{"compound": "Hf2Ni2Si3 (hafnium nickel silicide)", "space_group": "Cmcm", "method": "r2SCAN meta-GGA", "bulk elastic modulus [GPa]": 180}
{"compound": "Mg2Ti3O8", "space_group": "P63mc", "method": "r²SCAN+rVV10", "bulk elastic modulus [GPa]": 156}
{"compound": "Zr-Sn compound Zr5Sn4", "space_group": "P63/mcm", "method": "r²SCAN+rVV10", "bulk elastic modulus [GPa]": 114}
{"compound": "Ag2HgI2S", "space_group": "Cmc21", "method": "r2SCAN meta-GGA", "bulk elastic modulus [GPa]": 26}
{"compound": "ClO4Sb3", "space_group": "P2/c", "method": "r²SCAN+rVV10", "bulk elastic modulus [GPa]": 43}
{"compound": "CuHg2AlSe4", "space_group": "I-4", "method": "r2SCAN meta-GGA", "bulk elastic modulus [GPa]": 59}
{"compound": "Rb2Nb3Cl9", "space_group": "C2/m", "method": "r²SCAN+rVV10", "bulk elastic modulus [GPa]": 16}
{"compound": "K2CeMnO4 (potassium cerium manganese oxide)", "space_group": "P2/m", "method": "r²SCAN+U", "bulk elastic modulus [GPa]": 84}
{"compound": "Sc3PbS (scandium lead sulfide)", "space_group": "Pnma", "method": "r2SCAN meta-GGA", "bulk elastic modulus [GPa]": 79}
{"compound": "Ca-Ta-Ru compound CaTa2Ru3", "space_group": "P-3m1", "method": "r2SCAN meta-GGA", "bulk elastic modulus [GPa]": 184}
{"compound": "AgReO4", "space_group": "I41/a", "method": "r2SCAN meta-GGA", "bulk elastic modulus [GPa]": 48, "observed": "bulk modulus 31 GPa"}
{"compound": "AuAlTe2 (gold aluminum telluride)", "space_group": "Ibam", "method": "r²SCAN+rVV10", "bulk elastic modulus [GPa]": 24}
{"compound": "Sc-Zr-Co-In compound Sc2Zr2Co2In5", "space_group": "P2/m", "method": "r2SCAN meta-GGA", "bulk elastic modulus [GPa]": 86}
{"compound": "cubic hafnia", "space_group": "Fm-3m", "method": "r²SCAN+rVV10", "bulk elastic modulus [GPa]": 276, "observed": "HfO2 (PbCl2 type, Pnma): bulk modulus 340 GPa"}
{"compound": "Au2GeNiO4", "space_group": "P2/c", "method": "r²SCAN+U", "bulk elastic modulus [GPa]": 173}
{"compound": "La2Pt8As", "space_group": "Amm2", "method": "r2SCAN meta-GGA", "bulk elastic modulus [GPa]": 170}
{"compound": "MgTiMoSe4 (magnesium titanium molybdenum selenide)", "space_group": "Cm", "method": "r2SCAN meta-GGA", "bulk elastic modulus [GPa]": 72}
{"compound": "Mo-Ni compound MoNi3", "space_group": "Pmmn", "method": "r2SCAN meta-GGA", "bulk elastic modulus [GPa]": 256}
{"compound": "YScZn", "space_group": "Pnma", "method": "r²SCAN+rVV10", "bulk elastic modulus [GPa]": 64}
{"compound": "Ta3C", "space_group": "R-3m", "method": "r2SCAN meta-GGA", "bulk elastic modulus [GPa]": 243}
{"compound": "Be4Se3S", "space_group": "P-4m2", "method": "r²SCAN+rVV10", "bulk elastic modulus [GPa]": 85}
{"compound": "NiOsF6 (nickel osmium fluoride)", "space_group": "R-3", "method": "r2SCAN meta-GGA", "bulk elastic modulus [GPa]": 43}
{"compound": "Ge3Te4", "space_group": "R-3m", "method": "r2SCAN meta-GGA", "bulk elastic modulus [GPa]": 30}
{"compound": "La-Ni-Rh compound LaNi2Rh3", "space_group": "P6/mmm", "method": "r2SCAN meta-GGA", "bulk elastic modulus [GPa]": 176}
{"compound": "cubic zinc peroxide", "method": "r2SCAN meta-GGA", "bulk elastic modulus [GPa]": 164, "observed": "ZnO2 (Pa-3): bulk modulus 174 GPa (nanostructure, compression to 36 GPa at room temperature)"}
{"compound": "ordered Hg0.5Cd0.5Te0.5Se0.5", "space_group": "R3m", "method": "r²SCAN+rVV10", "bulk elastic modulus [GPa]": 48}
{"compound": "B2O6SrTi", "space_group": "R-3", "method": "r²SCAN+rVV10", "bulk elastic modulus [GPa]": 124}
{"compound": "YFeCo3B (yttrium iron cobalt boride)", "space_group": "P6/mmm", "method": "r2SCAN meta-GGA", "bulk elastic modulus [GPa]": 162}
{"compound": "nickel(II) sulfate", "space_group": "Pnma", "method": "r²SCAN+U", "bulk elastic modulus [GPa]": 92}
{"compound": "Ac5GeTe4", "space_group": "I4/m", "method": "DFT (PBEsol)", "bulk elastic modulus [GPa]": 56}
{"compound": "AgSbTe", "space_group": "C2/m", "method": "r2SCAN meta-GGA", "bulk elastic modulus [GPa]": 26}
{"compound": "Al2O7Sb2Sr", "space_group": "R32", "method": "r²SCAN+rVV10", "bulk elastic modulus [GPa]": 67}